Pt3Ir5Si8 in No. 8; PET-OMat-S (machine-learned potential); lowest optical phonon frequency at Γ (imaginary shown as negative) 29.62 cm^-1
Sr2HfGeO6 in Fm-3m; MACE-MPA-0 (machine-learned potential); atomic volume 12.6 A^3/atom
InGa3Sb3As in No. 8; PET-OMat-S (machine-learned potential); ΔHf -0.16 eV/atom
BeBrCl in No. 55; r²SCAN+rVV10; CBM effective mass 0.56 m₀
In4NAs3 in No. 65; PET-OMAD-S (machine-learned potential); atomic volume 20.1 A^3/atom
KTaO3 in Pm-3m, -1% biaxial strain in the (001) plane; DFT-PBEsol; atomic volume 12.5 A^3/atom; vs experiment: unstrained KTaO3 (Pm-3m): volume 12.69 Å³/atom (298 K, diffraction)
BiSbTe3, sheet, +3% biaxial strain in its plane; DFT-PBEsol; ionisation energy 5.30 eV
FeBrCl in No. 129; WC; max. atomic spin moment ms 3.558 μ_B
ordered CdS0.5Se0.5 in No. 115, under biaxial strain of -1.5% in the (001) plane; WC; calculated E_gap 0.62 eV
Al5BN6 in No. 156; DFT-PBEsol; CBM effective mass 0.35 m₀
NbTaSeTe3 in No. 156; vdW-DF2; near-Fermi-level density of states (DOS, window half-width ≈ 0.2 eV) 1.143 states/eV per atom
ordered Ga0.5Al1.5O3 in No. 146, under biaxial strain of -0.75% in the (11-20) plane; DFT-PBEsol (remark: doubtful); hole effective mass (harmonic mean over directions) 1.732 m₀
wurtzite InN in P63mc, +3% biaxial strain in the (10-10) plane, other dimensions held; DFT-PBEsol (remark: without LO-TO splitting); maximum zone-center phonon frequency (no LO-TO splitting) 515 cm^-1; vs experiment: InN (F-43m): highest zone-centre phonon 457 cm⁻¹ (film, Raman scattering)
MgZn2O3 in No. 156, P3m1 ordering, 17% unlike pairs; DFT-HSE06; calculated lowest direct band-gap energy E_dir 2.927 eV; vs experiment: MgZn2O3 (alloy, P63mc): band gap 3.99 eV (film, optical transmission)
Ga3As2Sb in No. 156; PET-OMat-S (machine-learned potential); ΔHf -0.24 eV/atom
SnMoS3Se in No. 156, at 1.5 gigapascals; r²SCAN+rVV10; calculated E_gap 0.00 eV